DFT results

When Sc2ZnSe4 spinel is calculated with evGW0 from r2SCAN, the E_g^dir (evGW₀) is 1.74 eV. Experiment gives it a band gap of 1.35 eV (powder, diffuse reflectance). When Ga2Sr3O6 [R-3c] is calculated with r²SCAN (remark: with most of the surface rearranged), the mean specific surface energy of the Wulff polyhedron is 1.05 J m⁻², the area fraction of the dominant facet family in the Wulff shape is 30 %, the flatness of the Wulff construction is 1.012, the Wulff shape elongation is 1, the Wulff crystal sphericity is 0.95 and the energy of formation of a 5 nm nanocrystal is -2.509 eV per atom. When AlAgP2Se6 [P312] is calculated with r2SCAN+rVV10, the net magnetic moment μ is 0.00 μ_B/atom. We ran r²SCAN on the (11-20) surface of NaBa3SbO6 [R-3c] and found that its VBM depth below vacuum is 3.55 eV.